{"compound": "Sn₂SbSF₅", "space_group": "Pm, #6", "method": "r²SCAN", "volume [Å³/atom]": 21}
{"compound": "SrLi₂SiS₄", "space_group": "I4̄2m, #121", "experiment": "band gap = 3.94 eV (powder, 295 K, diffuse reflectance)", "method": "TASK", "calculated band gap [eV]": 4.2}
{"compound": "ThSiTe", "space_group": "P4/nmm, #129", "experiment": "density = 7.97 g/cm³ (tetragonal, powder, directly measured)", "method": "r2SCAN+rVV10", "density [g/cm³]": 8.02, "energy above competing phases [meV/atom]": 68, "cohesive energy [eV/atom]": 5.54, "states at Fermi level [per eV per atom]": 0.19}
{"compound": "Sr₄H₄I₃Br", "space_group": "P4mm, #99", "method": "DD-r2SCANH with spin-orbit coupling", "excess of the least direct gap over the band gap by DD-r2SCANH [eV]": 0.00}